Computed values

In the lab, unstrained Nb2O5 (C2/m) shows a volume of 14.64 Å³/atom (diffraction). LDA gives R-diniobium pentoxide (+1.2% uniaxial strain along [001]) an average volume per atom of 14 A^3/atom.
As measured, unstrained SiS2 (Ibam) has a volume of 24.65 Å³/atom (diffraction). rev-vdW-DF2 predicts that orthorhombic silicon(IV) sulfide (-1% uniaxial strain along [001]) has an average volume per atom of 24 A^3/atom.
PBEsol+DMFT predicts that spinel MgV$_2$O$_4$ (remark: not the ground state) has a largest lasting magnetic moment of any d shell in the paramagnetic regime of 1.926 Bohr magnetons and a maximum instantaneous local moment of a d shell of 2.144 Bohr magnetons.
r2SCAN gives orthorhombic Au$_5$Al in Pmmn a bulk modulus B of 145 GPa.